MgZnSc4Se8 (F-43m), +0.5% biaxial strain in the (001) plane by PBEsol => volume per atom 24 Å³/atom
cubic hydrogen bromide (Fm-3m) by LDA => volume per atom 13 Å³/atom; vs expt.: HBr (Cmc21): volume = 23.36 Å³/atom (diffraction)
orthorhombic intermetallic MnCr6Ga6 (Immm) by PBEsol => volume per atom 14 Å³/atom
orthorhombic SNF3 (Pnma) by SevenNet-0+D3(BJ) (machine-learned potential) => volume per atom 15 Å³/atom
hexagonal calcium copper antimonide CaCuSb (P63/mmc) by r2SCAN => volume per atom 23 Å³/atom; vs expt.: volume = 23.29 Å³/atom (diffraction)
monoclinic manganese iron boride MnFe3B4 (C2/c) by r2SCAN => volume per atom 8 Å³/atom
orthorhombic dicalcium aluminate (Immm) by HSE06 => volume per atom 18 Å³/atom
AlVNb2O8 (Cm), no spin by r2SCAN => volume per atom 12 Å³/atom